DFT results

r2SCAN predicts that α-silver antimony disulfide (C2/c) has a hole effective mass m_h* harmonically averaged over directions of 1.123 m0.

HSE06@PBE predicts that Ba2Zr2N3F3 (P-4m2) has a calculated minimum vertical band gap of 3.195 eV.

PBE gives SnSTe (F-43m) a lattice parameter a of 11.26 Å, a volumetric mass density of 5.184 g/cm³ and a ⟨d_NN⟩ of 2.746 Å.

PET-OMat-S (machine-learned potential) gives La3MnBr3 (Pm-3m) (remark: not the ground state) an E_form of -1.1 eV atom⁻¹.

PBEsol predicts that SiGe (Pm) has an E_form of 0.0 eV atom⁻¹.

MS2 gives ScSbSe2Te (R3m) (remark: doubtful: it includes the strain energy of another functional's geometry) an E_form of -0.9 eV atom⁻¹.

r2SCAN gives magnesium germanium nitride (R3m) (external pressure of 15 GPa) a calculated minimum vertical band gap of 1.027 eV. In the lab, MgGeN2 (Pna21) shows a band gap of 4.28 eV (film, optical transmittance).

PBE predicts that lanarkite-type lead oxymolybdate ([010] axis strained uniaxially by +2%) has a hole effective mass m_h* harmonically averaged over directions of 2.699 m0, a ΔE vs. the undeformed cell of 0.959 meV atom⁻¹ and a uniaxial stress (tension positive) of 0.911 GPa.

r2SCAN gives WMoSi4 (I41/amd) a lattice parameter a of 4.539 Å, a c-axis lattice parameter of 15.62 Å, a volumetric mass density of 8.092 g/cm³ and a ⟨d_NN⟩ of 2.585 Å.

PBEsol predicts that MgZn6O7 (R3m) (ε_biax = +2% in the (0001) plane) has a CBM effective mass of 0.15 m0.

PET-OMAD-S (machine-learned potential) gives orthorhombic ZnSiN2 (Pna21) (+1.5% uniaxial strain along [010]) a ΔE vs. the undeformed cell of 2.014 meV atom⁻¹ and a uniaxial stress (tension positive) of 4.272 GPa.

PBE predicts that KTaO3 (R-3) (remark: doubtful) has a CBM effective mass of 2.88 m0. Measurements on KTaO3 (perovskite, Pm-3m) find an electron mass of 0.69 m_e.

PBEsol predicts that YIn3Ga2N6 (P3m1) (with the lattice vectors of YSc3Ga2N6) has a ⟨d_NN⟩ of 2.215 Å and a ⟨d_NN⟩ (In site, 6-fold coordination) of 2.264 Å.

PBE predicts that bcc elemental barium (remark: doubtful) has an average volume per atom of 63 Å^3/atom. In experiments on it, the volume is 62.50 Å³/atom (5 K, diffraction).

PBE gives HfGa (P-6m2) an electronic DOS in a window of about ±0.2 eV centered on the Fermi energy of 1.081 states/eV per atom and a ⟨v_F⟩ of 3.789 10⁵ m/s.

PBEsol gives In4AlP5 (R3m) an average volume per atom of 24 Å^3/atom.